We ran PBEsol on the neutral point defect $\mathrm{Vac_{Ge}}$ in SnZrGe$_2$O$_7$ [C2] (33-atom supercell) and found that its calculated width of the largest electronic gap close to E$_F$ is 1.842 eV and its calculated occupied-unoccupied gap is 1.842 eV.

We ran PBEsol+D3 on the point defect $\mathrm{Hg_{Zn}}$ (site 3 of 6) in Zn$_6$SeTe$_5$ [Cm] (1 out of 18) and found that its calculated width of the largest electronic gap close to E$_F$ is 1.018 eV and its calculated occupied-unoccupied gap is 1.018 eV.

We ran r2SCAN on the neutral point defect $\mathrm{Vac_{Al}}$ (site 1 of 3) in In$_4$Al$_3$Sb$_7$ [Cm] (42-atom supercell) and found that its calculated width of the largest electronic gap close to E$_F$ is 0.727 eV and its calculated occupied-unoccupied gap is 0.000 eV.

When the point defect $\mathrm{Au_{Co}}$ in Rb$_2$AgCoCl$_6$ [Fm-3m] (1 out of 4) is calculated with HSE06 (remark: doubtful), the calculated width of the largest electronic gap close to E$_F$ is 0.975 eV and the total spin magnetic moment of the cell is 4 Bohr magnetons.

We ran r2SCAN on the neutral point defect $\mathrm{Vac_{Sc}}$ in a sheet of ScSeCl (36-atom supercell) and found that its calculated width of the largest electronic gap close to E$_F$ is 1.128 eV and its calculated occupied-unoccupied gap is 0.437 eV.

When P substituting for Te (site 2 of 2) in Zn5STe4 [Cm] (1 in 12) is calculated with HSE06, the calculated width of the largest electronic gap close to E$_F$ is 1.711 eV and the calculated occupied-unoccupied gap is 0.000 eV.

We ran DSH on the point defect $\mathrm{In_{Ga}}$ in Ga$_2$Se$_2$Te [I4$_1$md] (1 out of 12) and found that its calculated width of the largest electronic gap close to E$_F$ is 3.029 eV and its calculated occupied-unoccupied gap is 3.029 eV.

When GaAgFr$_2$F$_6$ [Fm$\bar{3}$m] is calculated with HISS, the calculated width of the largest electronic gap close to E$_F$ is 5.779 eV and the calculated occupied-unoccupied gap is 5.779 eV.

When the neutral point defect $\mathrm{Vac_{Al}}$ in CaAlB$_3$O$_7$ [Cmme] (48-atom supercell) is calculated with DSH, the calculated width of the largest electronic gap close to E$_F$ is 3.605 eV, the calculated occupied-unoccupied gap is 0.000 eV, the total spin magnetic moment of the cell is 3 Bohr magnetons and the largest single-site spin moment (m$_{max}$) is 0.663 Bohr magnetons.

We ran PBEsol on Mn$_2$InTaO$_6$ [R3] and found that its calculated width of the largest electronic gap close to E$_F$ is 1.179 eV and its calculated occupied-unoccupied gap is 1.179 eV.

We ran SCAN+rVV10 on the neutral point defect $\mathrm{Vac_{O}}$ (site 2 of 4) in ordered Ta$_{0.5}$Nb$_{0.5}$O$_2$ [I4$_1$] (24-atom supercell) and found that its calculated width of the largest electronic gap close to E$_F$ is 0.344 eV and its calculated occupied-unoccupied gap is 0.344 eV.

We ran RS-DDH on ordered Hf$_{0.5}$Ti$_{0.5}$O$_2$ [Pnc2] and found that its calculated width of the largest electronic gap close to E$_F$ is 5.173 eV and its calculated occupied-unoccupied gap is 5.173 eV. Measurements on Hf0.5Ti0.5O2 (orthorhombic, Pbcn) find an optical gap of 3.42 eV (film, annealed, indirect allowed transition, XPS Hf:Ti 0.38:0.62, optical absorption).

We ran r2SCAN on a neutral Li vacancy in LiGaI4 [I-4] (48-atom cell) and found that its calculated width of the largest electronic gap close to E$_F$ is 2.929 eV and its calculated occupied-unoccupied gap is 0.000 eV.

We ran HSE06 on the point defect $\mathrm{Bi_{Pb}}$ in FrPbF$_3$ [R3c] (1 out of 6) and found that its calculated width of the largest electronic gap close to E$_F$ is 2.135 eV, its calculated occupied-unoccupied gap is 1.530 eV, its total spin magnetic moment of the cell is 1 Bohr magnetons and its largest single-site spin moment (m$_{max}$) is 0.401 Bohr magnetons.

We ran r²SCAN+rVV10 on Pb$_4$Hf$_2$Ti$_2$SeO$_{11}$ [P1] (middle dopant–dopant configuration) and found that its calculated width of the largest electronic gap close to E$_F$ is 2.441 eV and its calculated occupied-unoccupied gap is 2.441 eV.

We ran vdW-DF-cx on the point defect $\mathrm{Sb_{P}}$ in BaFe$_2$P$_2$O$_8$ [R-3] (1 out of 8) and found that its calculated width of the largest electronic gap close to E$_F$ is 0.267 eV and its calculated occupied-unoccupied gap is 0.059 eV. Experiment gives undoped BaFe2P2O8 (R-3) an optical gap of 1.5 eV (optical spectroscopy).

When the point defect $\mathrm{In_{Sn}}$ in SnGe$_2$Si$_9$ [Cm] (1 out of 4) is calculated with HSE06, the calculated width of the largest electronic gap close to E$_F$ is 0.397 eV and the calculated occupied-unoccupied gap is 0.000 eV.

We ran HSE06 on Ba$_3$Ti$_3$PO$_8$ [P1] (two widely spaced dopants) and found that its calculated width of the largest electronic gap close to E$_F$ is 1.798 eV and its calculated occupied-unoccupied gap is 1.798 eV.

When Te substituting for S (next to 2 As) in As2S5 [Fdd2] (10% Te) is calculated with SOGGA11, the calculated width of the largest electronic gap close to E$_F$ is 1.766 eV and the calculated occupied-unoccupied gap is 1.766 eV. In the lab, undoped As2S5 (amorphous) shows an optical gap of 2.2 eV (optical absorption edge).

When the point defect $\mathrm{Zr_{Y}}$ in KYSiS$_4$ [P2$_1$] (1 out of 4) is calculated with HSE06, the calculated width of the largest electronic gap close to E$_F$ is 2.168 eV, the calculated occupied-unoccupied gap is 1.435 eV, the total spin magnetic moment of the cell is 1 Bohr magnetons and the largest single-site spin moment (m$_{max}$) is 0.603 Bohr magnetons.

When a neutral Ar interstitial in RbGeO6I [P312] (27-atom cell) is calculated with HSE06, the calculated width of the largest electronic gap close to E$_F$ is 4.731 eV and the calculated occupied-unoccupied gap is 4.731 eV.

When the point defect $\mathrm{P_{Se}}$ in a sheet of Sn$_3$S$_4$Se$_2$ (dopant: P, 25%) is calculated with r2SCAN (remark: doubtful), the calculated width of the largest electronic gap close to E$_F$ is 0.857 eV.

When the point defect $\mathrm{Au_{V}}$ in shcherbinaite (V$_2$O$_5$) (1 out of 8) is calculated with PBE0 (remark: doubtful), the calculated width of the largest electronic gap close to E$_F$ is 1.667 eV. As measured, undoped V2O5 (orthorhombic layered (Pmmn)) has an optical gap of 2.38 eV (optical reflectance).

We ran r²SCAN+SOC on ZnTe [F-43m] and found that its calculated width of the largest electronic gap close to E$_F$ is 1.521 eV and its calculated occupied-unoccupied gap is 1.521 eV. When it is measured, the band gap is 2.25 eV (cubic, 300 K).